{"formula": "W3Nb", "sg": "Cmmm, No. 65", "case": "(010) facet, 9.0-Å-thick slab", "xc": "GGA-PBEsol", "work function Φ [eV]": 4.77}
{"formula": "HfBaO2", "sg": "R3m, No. 160", "xc": "LDA", "DOS within ~0.2 eV of E_F [states/eV per atom]": 0.261, "Fermi-surface average of v_F [10⁵ m/s]": 2.016}
{"formula": "NiAl", "case": "(110) film, about 14 Å thick, with Ge for the outermost Al", "xc": "vdW-DF-C09", "DOS within ~0.2 eV of E_F [states/eV per atom]": 0.431}
{"formula": "Mo3WSe3S3Te2", "sg": "Pm, No. 6", "xc": "optB88-vdW", "enthalpy of formation [eV atom⁻¹]": -0.65}
{"formula": "SiSn", "sg": "P3m1, No. 156", "xc": "LDA", "cell length a [Å]": 4.179, "c [Å]": 10.41}
{"formula": "Sn2Hf2SeS7", "sg": "P1, No. 1", "xc": "GGA-PBE", "ΔH_mix relative to HfSnS4 (Pc) and HfSnSe4 (Pc) [meV per atom]": 8.847}
{"formula": "SnSiO4", "sg": "Pmn2_1, No. 31", "case": "(100) facet, 8.9-Å-thick slab", "xc": "GGA-PBEsol", "mean nearest-neighbour distance [Å]": 1.813, "extent of the slab's atomic coordinates along the surface normal [Å]": 8.241, "shortest interatomic contact [Å]": 1.643}
{"formula": "AlScN2", "sg": "P3m1, No. 156", "case": "(11-20) facet, 6.7-Å-thick slab", "xc": "GGA-PBE", "E_vac − E_CBM [eV]": 2.17}
{"formula": "GaAlInScN4", "sg": "Pm, No. 6", "xc": "GGA-PBE", "highest zone-center phonon frequency of the computed cell [cm⁻¹]": 665.2, "ΔH_mix relative to ScInGa2N4 (Pm) and ScInAl2N4 (Pm) [meV per atom]": -1.150}
{"formula": "TiP-type ZrAs", "case": "(11-20) facet, 3.8-Å-thick slab", "xc": "MACE-MPA-0 (machine-learned potential)", "remark": "doubtful", "specific surface energy [J m⁻²]": 1.06}
{"formula": "white tin (Sn)", "case": "(110) facet, 6.3-Å-thick slab", "xc": "GGA-PBE", "specific surface energy [J m⁻²]": 0.57, "experiment": "Sn (I41/amd): mean surface energy 0.68 J/m² (at the melting point)"}
{"formula": "Cu2SrAs2", "sg": "I4/mmm, No. 139", "xc": "GGA-PBEsol", "DOS within ~0.2 eV of E_F [states/eV per atom]": 0.392}
{"formula": "Al5PAs4", "sg": "I-4", "xc": "GGA-PBE", "remark": "doubtful: it includes the strain energy of another functional's geometry", "enthalpy of formation [eV atom⁻¹]": -0.51}
{"formula": "ZrHf", "sg": "P-6m2, No. 187", "case": "(11-20) facet, 6.3-Å-thick slab", "xc": "GGA-PBEsol", "mean nearest-neighbour distance [Å]": 2.979, "extent of the slab's atomic coordinates along the surface normal [Å]": 4.470, "shortest interatomic contact [Å]": 2.979}
{"formula": "rock salt SrS", "sg": "Fm-3m, No. 225", "case": "(110) facet, 8.6-Å-thick slab", "xc": "PET-OMAD-S+D3(BJ) (machine-learned potential)", "specific surface energy [J m⁻²]": 1.15}
{"formula": "Si4CGe3", "sg": "Pm", "case": "B substituting for C (site 2 of 2), 1 in 4", "xc": "MACE-MPA-0 (machine-learned potential)", "substitution energy E_sub [eV]": -0.76}
{"formula": "Ta2O5", "sg": "Cmmm, No. 65", "case": "(010) facet, 6.5-Å-thick slab", "xc": "HSE06@PBE", "calculated band gap [eV]": 3.79, "experiment": "Ta2O5 (phase not stated): band gap 4.0 eV (n-type)"}
{"formula": "Sb4SeTe5", "sg": "C2/m, No. 12", "xc": "PET-MAD-S 1.6 (machine-learned potential)", "softest optical mode frequency at q = 0 (negative if unstable) [cm⁻¹]": 35.44}
{"formula": "Al5Ni4Pt", "sg": "P4/mmm, No. 123", "case": "(110) facet, 6.1-Å-thick slab", "xc": "GGA-PBE", "work function Φ [eV]": 4.61}
{"formula": "PtSe2O5", "sg": "C2/c", "xc": "PW91", "remark": "doubtful", "harmonic average of the effective mass of holes over crystal directions [m_e]": 1.079}
{"formula": "AlZnPd4", "sg": "Pmn2_1, No. 31", "case": "(100) facet, 8.1-Å-thick slab", "xc": "GGA-PBEsol", "DOS within ~0.2 eV of E_F [states/eV per atom]": 0.386}
{"formula": "Na3I2Cl", "sg": "C2/c, No. 15", "xc": "GGA-PBEsol", "enthalpy of formation [eV atom⁻¹]": -1.53}
{"formula": "PbSnGe2Se4", "sg": "Pm, No. 6", "case": "V(Ge)[0] center (site 1 of 2), 32-atom cell, μ_i = μ_i(pure element)", "xc": "rVV10", "formation energy [eV]": 1.53}
{"formula": "HPbOBr", "sg": "Pnma", "case": "(100) surface, 10.9 Å film", "xc": "LAK", "remark": "doubtful: it includes the strain energy of another functional's geometry", "specific surface energy [J m⁻²]": 0.40}
{"formula": "ZrTiN2", "sg": "P4/mmm", "case": "neutral Ti vacancy, 32-atom cell, from the pure elements", "xc": "PET-MAD-S 1.6 (machine-learned potential)", "formation energy [eV]": 2.38}
{"formula": "TaHfTe4", "sg": "P-3m1, No. 164", "case": "Zr(Hf) center, substituted fraction x = 1/4", "xc": "PBE+D3(BJ)", "DOS within ~0.4 eV of E_F [states/eV per atom]": 0.463}
{"formula": "Pt2Si", "sg": "P31m, No. 157", "case": "Ge(Si) center (9-fold site), substituted fraction x = 1/9", "xc": "PET-OMAD-S (machine-learned potential)", "substitution energy E_sub [eV]": 1.03}
{"formula": "MgZn2O3", "sg": "P63mc", "case": "neutral Mg vacancy, 36-atom cell", "xc": "BLYP+D3", "net spin magnetization integrated over the cell [μ_B]": 1.946, "maximum local spin moment [μ_B]": 0.377}
{"formula": "TaWGeSi3", "sg": "Amm2", "xc": "GGA-PBEsol", "DOS within ~0.2 eV of E_F [states/eV per atom]": 0.242}
{"formula": "GaZnAu", "sg": "P31m, No. 157", "xc": "r²SCAN", "DOS within ~0.4 eV of E_F [states/eV per atom]": 0.268}
{"formula": "Janus SnSSe", "case": "atomically thin sheet, number of layers: 3", "xc": "HSE06@PBE", "calculated band gap [eV]": 1.25, "experiment": "SnSSe (alloy, P-3m1): band gap 1.59 eV (nanostructure, diffuse reflectance)"}
{"formula": "PdSi", "sg": "P2_13, No. 198", "case": "(001) facet, 4.9-Å-thick slab", "xc": "GGA-PBE", "remark": "doubtful", "DOS within ~0.2 eV of E_F [states/eV per atom]": 0.247}